First-principles data

PBE predicts that rhombohedral HgMg6Te7 (#160) (lattice parameters set to Cd6HgTe7 values) has a ⟨dNN⟩ of 2.864 Å and an average Mg-site bond length (4 nearest neighbors) of 2.863 Å.
HSE06 predicts that a two-dimensional structure of BiSnSbTe4 (remark: doubtful: the step to a band edge, which was taken from another method's bands, may not hold here) has a calculated minimum direct energy gap of 0.981 eV.
LDA predicts that rhombohedral ZnHgSeTe (#160) (under biaxial strain of -2% in the (10-10) plane) (remark: without LO-TO splitting) has a maximum zone-center phonon frequency (no LO-TO splitting) of 192 cm^-1.
optB88-vdW gives cubic Ga2ZnO4 (#227) (lattice parameters set to ZnAl2O4 values) a calculated electronic band gap of 3.5 eV.
PET-OMAD-S (machine-learned potential) gives tetragonal Hf2SrBaO6 (#123) (under biaxial strain of -0.75% in the (001) plane) a strain energy of 1.946 meV per atom and an avg. in-plane stress (+ = tension) of -2.996 GPa.
HSE06 predicts that orthorhombic CrV3O8 (#65) has a calculated electronic band gap of 0.0 eV.
PBEsol gives orthorhombic Co2MoTiSi2 (#26) a longest center-to-vertex distance in the Mo coordination polyhedron of 2.854 Å.
r2SCANh predicts that monoclinic Si (#12) has a calculated electronic band gap of 0.8 eV. Experimentally, Si (Fd-3m) has a band gap of 1.11 eV (indirect).
PBE gives tetragonal TaHfC2 (#123) (at a pressure of 15 GPa) an atomic volume of 11 A^3/atom.
PBE predicts that cubic Na2O (#224) has a formation enthalpy of -1.0 eV/atom. Experimentally, Na2O (α, cubic) has a formation enthalpy of -418 kJ/mol (298 K).
PBEsol predicts that tetragonal NiCo2Fe3 (#123) has an average DOS within approximately ±0.2 eV of the Fermi level of 1.057 states/eV per atom, a degree of spin polarisation around EF of -74.08 % and a highest spin moment of any atom of 2.706 Bohr magnetons.
LDA predicts that cubic CaF2 (#225) has an atomic volume of 13 A^3/atom. When it is measured, the volume is 13.58 Å³/atom (diffraction).
PBE gives TiSi (Cmmm) (remark: without LO-TO splitting) a maximum zone-center phonon frequency (no LO-TO splitting) of 364 cm^-1.
PBE+U predicts that cubic Ti4Ni3PbO12 (#204) has a magnetic moment per atom of 0.3 Bohr magnetons per atom.
PW91 predicts that cubic Al4Sb3P (#215) has a calculated minimum direct energy gap of 0.997 eV.
GLLB-SC gives ZnIn2Se4 (I-4) (+2.25% biaxial strain in the (001) plane) a calculated minimum direct energy gap of 1.978 eV. Experimentally, unstrained ZnIn2Se4 (thiogallate, I-4) has a smallest direct gap of 1.82 eV (300 K, optical).
PBEsol gives wurtzite GaSb (#186) (under biaxial strain of +1% in the (0001) plane) an atomic volume of 29 A^3/atom.
PBE+D3(BJ) gives monoclinic Hg2Cd3S2Te3 (#8) (under biaxial strain of -3% in the (001) plane) a strain energy of 7.308 meV per atom and an avg. in-plane stress (+ = tension) of -1.331 GPa.
PBE predicts that In5Al3N8 (P3m1) (+0.8% biaxial strain in the (0001) plane) has a conduction-band effective mass of 0.08 m0.
PBE predicts that rhombohedral Sn3PbS4 (#166) (at a pressure of 4.5 GPa) has an a-axis length of 4.062 Å, a unit cell dimension c of 39.83 Å, a mass per unit volume of 6.053 g cm⁻³, a ⟨dNN⟩ of 2.863 Å, a minimum first-shell coordination distance d_min of Pb of 2.925 Å and a longest center-to-vertex distance in the Pb coordination polyhedron of 2.925 Å.
PBEsol predicts that a sheet of NbWS2Se2 (+1% uniaxial strain along a shortest lattice vector) has an in-plane lateral strain of -0.238 %.
PBEsol predicts that SrScCuS3 (Cmcm) has a formation enthalpy of -1.7 eV/atom.
PBE gives ScCr2Si2 (P2/c) an atomic volume of 14 A^3/atom.
PBEsol gives ε-Hf3N2 (under biaxial strain of +1% in the (0001) plane) an atomic volume of 14 A^3/atom.